DFT results

crystal, symmetry, case, experiment, functional, remark, volume per atom [A^3/atom]
Ta2GaAl, C2, -, -, HSE, -, 16
MnIr7, "Fm-3m, #225", -, -, HSE, not the ground state; doubtful, 14
RhSn2, "Fm-3m, #225", (001) plane strained biaxially by +1%, unstrained RhSn2 (I4/mcm): volume 19.37 Å³/atom (diffraction), rev-vdW-DF2, -, 23
PbMgSSe, P-4m2, -, -, AM05, -, 30
Nb6PtAu, "Pm-3, #200", -, -, PET-OMAD-S (machine-learned potential), -, 17
ordered CaAuAs0.25P0.75, "Imm2, #44", -, -, GGA-PBEsol, -, 21
SrMgO2, "P4/nmm, #129", -, -, r²SCAN, -, 14
Pt6CuSb, "Fm-3m, #225", -, -, vdW-DF-C09, -, 15
Ru3Zn, "P-6m2, #187", -, -, GGA-PBEsol, -, 13
ZnPbGeO4, "Pmc21, #26", -, -, HSE, -, 13
MoPt3Zn2, "P4/mmm, #123", -, -, PET-MAD-S 1.6 (machine-learned potential), -, 15
Al2PSb, Pmc21, -, -, GGA-PBEsol, -, 24